crystal	symmetry	system	method	volume [Å³ per atom]	expt.
ZrRuO4	P21/c	-	r2SCAN meta-GGA	11.1	-
MgSc2TaS6	C2/m	-	r2SCAN+rVV10	20.1	-
Ti3Mn2CuO	Fd-3m	-	r2SCAN meta-GGA	13.1	-
TeO3	C2/c	-	r2SCANh	13.6	TeO3 (R-3c): volume 11.35 Å³/atom (diffraction)
Hf7B2	P-6m2	no spin	r2SCAN meta-GGA	18.2	-
Al2ZrO5	C2/c	-	r2SCAN meta-GGA	10.2	-
Sr2Cu2IrO5	P2/m	-	r2SCAN meta-GGA	14.9	-
SrW2O6	Pnma	-	r2SCAN meta-GGA	13.1	-